## rhombohedral Al8PAs5Sb2 [R3m]
PET-OMat-S (machine-learned potential) results
lowest optical phonon at the zone centre (negative if imaginary): 33.29 cm⁻¹

## tetragonal Nb2Co2GaAs [I-42d], at the lattice parameters of Nb2Co2GaSb
HSE06 results
calculated smallest direct gap: 1.077 eV

## tetragonal WFeRu6 [P4/mmm]
r²SCAN results
remark: not the ground state
density of states within about 0.4 eV of the Fermi level: 1.102 states/eV per atom
largest spin moment on one atom: 2.941 μB

## trigonal U3O8 [P-31m], +1.8% shear deformation between [1-100] and [11-20]
PBEsol results
largest spin moment on one atom: 0.756 μB
energy relative to the unstrained cell: 0.992 meV/atom
shear stress: 1.330 GPa

## tetragonal TaCo2Al3 [P4/mmm]
r²SCAN results
volume: 13.0 Å³/atom

## triclinic C14H16Cl2N2O6 [P-1], at a pressure of 4 GPa
r²SCAN+D3(BJ) results
lattice constant a: 4.706 Å
lattice constant b: 6.559 Å
lattice constant c: 11.42 Å
density: 1.978 g/cm³
mean distance to the nearest neighbour: 1.161 Å
shortest distance from N to its first shell of neighbours: 1.017 Å
expt.: C14H16Cl2N2O6 (P-1): a = 4.966, b = 7.477, c = 11.845 Å (single crystal, 180 K, single-crystal X-ray diffraction, on the paper's own axes)

## C5H5I3GaN [P21/c], on the lattice of C5H5Br3GaN
HSE06+D3(BJ) results
calculated smallest direct gap: 3.698 eV
shear modulus (Hill average): 6.89 GPa
Young's modulus (Hill average): 18.73 GPa
Poisson's ratio (Hill average): 0.359

## monoclinic Y6ScGaN8 [P2/m], biaxially strained by +1.5% in the (001) plane
r²SCAN results
remark: doubtful
mean electron effective mass: 0.26 m_e

## monoclinic CaNa2I4 [C2/m]
HSEsol results
calculated band gap: 4.33 eV

## monoclinic C14H8O2 [P2_1/c], at a pressure of 1.5 GPa
HSE06+D3 results
lattice constant a: 7.641 Å
lattice constant b: 3.727 Å
lattice constant c: 15.37 Å
density: 1.616 g/cm³
mean distance to the nearest neighbour: 1.155 Å
shortest distance from O to its first shell of neighbours: 1.224 Å

## monoclinic K2SrCd2Te4 [C2/m], biaxially strained by -1.6% in the (010) plane
HSE06 results
calculated smallest direct gap: 2.019 eV
energy relative to the unstrained cell: 2.522 meV/atom
mean in-plane stress, positive in tension: -0.609 GPa

## trigonal Y3Sb2Te [P-3m1]
HSE06 results
lowest optical phonon at the zone centre (negative if imaginary): 80.66 cm⁻¹